{"formula": "corundum-type diindium trioxide", "xc": "PBE+D3(BJ)", "theoretical lowest direct band-gap energy E_dir [eV]": 1.242, "measured": "In2O3 (cubic bixbyite, Ia-3): band gap = 2.7 eV (single crystal, photoemission)"}
{"formula": "(110)-oriented orthorhombic SiCO4 surface", "sg": "C2221", "case": "13.3 Å thick", "xc": "PBE0@PBE", "CBM depth below vacuum [eV]": 4.48}
{"formula": "monoclinic Ni3Bi4", "sg": "C2/m", "xc": "SevenNet-l3i5 (machine-learned potential)", "remark": "without LO-TO splitting", "highest optical phonon frequency at Γ [cm^-1]": 152}
{"formula": "hexagonal Ge3Si3N8", "sg": "P-6", "case": "carbon atom occupying a nitrogen lattice site (C_{N}) (next to 3 Ge), 1 of 16 replaced", "xc": "PBE", "maximum site-projected spin moment [μ_B]": 0.375}